First-principles data

According to r2SCAN meta-GGA, orthorhombic Ti2VC3 (Pnma, orthorhombic) has a bulk modulus B of 282 GPa.
At the DFT (PBEsol) level, hexagonal Ti4AgC3 (P6_3/mmc, hexagonal) shows a bulk modulus B of 176 GPa.
At the r2SCAN meta-GGA level, hexagonal CaHoCd4 (P6/mmm, hexagonal) shows a bulk modulus B of 47 GPa.
At the r2SCAN meta-GGA level, triclinic CuSn12Si16P3 (P1, triclinic) shows a bulk modulus B of 68 GPa.
According to r2SCAN+rVV10, orthorhombic Rb3GaSb2 (Ibam, orthorhombic) has a bulk modulus B of 15 GPa.
According to r2SCAN meta-GGA, orthorhombic FeSn4 (Cmme, orthorhombic) has a bulk modulus B of 59 GPa.
According to r2SCAN meta-GGA, Cs2K7 (R-3m) has a bulk modulus B of 3 GPa.
According to r2SCAN+U, triclinic Fe4As5O13 (P-1, triclinic) has a bulk modulus B of 50 GPa.
At the r2SCAN meta-GGA level, monoclinic CuGeO3 (P2_1/c, monoclinic) shows a bulk modulus B of 181 GPa. When CuGeO3 (Pmma) is measured, the bulk modulus is 40 GPa (energy-dispersive synchrotron X-ray diffraction).
At the r2SCAN meta-GGA level, Ba3InO (Pm-3m) shows a bulk modulus B of 34 GPa.
At the r2SCAN+rVV10 level, orthorhombic Sr4Ga3Ge (Pmm2, orthorhombic) shows a bulk modulus B of 36 GPa.
At the r2SCAN meta-GGA level, tetragonal TaO2 (I4_1/a, tetragonal) shows a bulk modulus B of 254 GPa.
At the r2SCAN+rVV10 level, La4Pt3Te (Cmcm) shows a bulk modulus B of 77 GPa.
According to r2SCAN meta-GGA, orthorhombic SrAg2SiS4 (I222, orthorhombic) has a bulk modulus B of 51 GPa.
According to r2SCAN meta-GGA, tetragonal Lu2Ag2Sn (P4/mbm, tetragonal) has a bulk modulus B of 82 GPa.
According to r2SCAN meta-GGA, orthorhombic Ca3Pd4P4 (Pmmm, orthorhombic) has a bulk modulus B of 104 GPa.
At the DFT (PBEsol) level, tetragonal LaSnO (P4/nmm, tetragonal) shows a bulk modulus B of 68 GPa.
According to DFT (PBEsol), tetragonal CuAlTe2 (I-42d, tetragonal) has a bulk modulus B of 58 GPa.
At the r2SCAN meta-GGA level, tetragonal CuInSiTe4 (I-4, tetragonal) shows a bulk modulus B of 32 GPa.
According to r2SCAN+rVV10, cubic Eu3HgO (Pm-3m, cubic) has a bulk modulus B of 55 GPa.
According to r2SCAN meta-GGA, DyEr6S8 (Fm-3m) has a bulk modulus B of 93 GPa.
According to r2SCAN meta-GGA, Rb2Cd5As4 (Cmcm) has a bulk modulus B of 41 GPa.
At the r2SCAN meta-GGA level, PdIrO4 (P2/m) shows a bulk modulus B of 198 GPa.
According to DFT (PBEsol), tetragonal W8Cr (I4/mmm, tetragonal) has a bulk modulus B of 316 GPa.
At the r2SCAN+U level, BaV4O10 (P-1) shows a bulk modulus B of 98 GPa.
At the DFT-LDA level, rhombohedral Hf3Zr5N8 (R-3m, rhombohedral) shows a bulk modulus B of 290 GPa.
According to r2SCAN meta-GGA, rhombohedral Y2Rh3Ga (R-3m, rhombohedral) has a bulk modulus B of 141 GPa.
According to r2SCAN meta-GGA, monoclinic BaYF5 (C2/c, monoclinic) has a bulk modulus B of 78 GPa.
At the r2SCAN meta-GGA level, orthorhombic MgCdSe2 (Pna2_1, orthorhombic) shows a bulk modulus B of 50 GPa.
According to r2SCAN+rVV10, orthorhombic Mg3TeSe2 (Cmc2_1, orthorhombic) has a bulk modulus B of 46 GPa.
At the r2SCAN meta-GGA level, CaW15Rh48 (Fmm2) shows a bulk modulus B of 299 GPa.
At the r2SCAN meta-GGA level, monoclinic Pb3SiO5 (P2_1, monoclinic) shows a bulk modulus B of 34 GPa.